Computed values

compound  symmetry  case  measured  theory  remark  result
HgCd5Te6  R3  neutral V_Te (site 3 of 4), 24-site supercell  -  PBE0  -  calculated max. energy gap near E_F 1.906 eV; calculated electronic gap between occupied and empty levels 1.906 eV
Al4PtCo2Ru  Cmmm  neutral Pt_Ru, 32-site supercell  -  r2SCAN meta-GGA  -  average outward displacement of the defect's nearest neighbors 0.060 Å; max. displacement of host atoms 0.061 Å
Ba2AuO2I  R-3m  (11-20) surface, 6.5 Å film  -  r2SCAN meta-GGA  -  electron affinity 1.74 eV
Sn2Co4YGe4(001)  I-42m  t_film = 4.2 Å  -  DFT-LDA  -  density of states within about 0.2 eV of the Fermi energy 0.717 states/eV per atom
Zr3GeO8  I-42m  neutral Li_i, 24-site supercell  -  r2SCAN-L  -  net spin magnetization integrated over the cell 1 Bohr magnetons; maximum spin magnetic moment on a single atom 0.267 Bohr magnetons
Ge11C(100)  C2  t_film = 12.2 Å  -  MS0  doubtful: it includes the strain energy of another functional's geometry  surface formation energy 0.70 J m⁻²
Ca3Mg2Al7  C2/m  (100) surface, 13.8 Å film  -  GGA-PBEsol  -  surface formation energy 0.92 J m⁻²
CrPd9Cu2  P4/mmm  neutral Pd vacancy (site 3 of 4), 48-atom cell, from the pure elements  -  BEEF-vdW  not the ground state; doubtful: it includes the strain energy of another functional's geometry  formation energy 0.70 eV
AlCu2Ca  -  (11-20)-oriented film, slab thickness of about 10 Å  -  HSEsol  -  work function Φ 3.81 eV
SnCaF6  Fm-3m  Ga_Sn, 1 out of 4  -  r2SCAN meta-GGA  -  substitutional energy 3.46 eV
K2NaTlI4  P2/m  S substituting for I (next to 3 K, 2 Na and 1 Tl), 1 in 16  -  HSE06 hybrid DFT  -  cell parameter a 8.509 Å; cell parameter along the b axis 4.890 Å; c lattice constant 8.519 Å; average distance from the dopant site to its 6 nearest neighbors 3.147 Å; per-atom volume change ΔV/V_0 -2.379 %
SnInScF6  P3  -  -  HSE12s  -  calculated minimum direct band gap 4.308 eV
barium metatitanate  C2/m  -  BaTiO3 (R3m): volume = 12.84 Å³/atom (diffraction)  r2SCAN meta-GGA  -  atomic volume 16.4 A^3/atom
manganese aluminum  Pm-3m  Zn_Al, 1 out of 16  -  r2SCAN+rVV10  -  density of states within about 0.4 eV of the Fermi energy 0.508 states/eV per atom; spin polarisation of the electronic states near the Fermi level -35.30 %; maximum spin magnetic moment on a single atom 3.388 Bohr magnetons
RhZrMg(001)  Pnma  t_film = 8.2 Å  -  DFT-LDA  -  density of states within about 0.2 eV of the Fermi energy 0.794 states/eV per atom
Dion–Jacobson layered perovskite Nb3Ba2CsO10  -  neutral V_Ba, relative to the pure elements, supercell of 32 atoms  -  GGA-PBEsol  -  formation energy 9.29 eV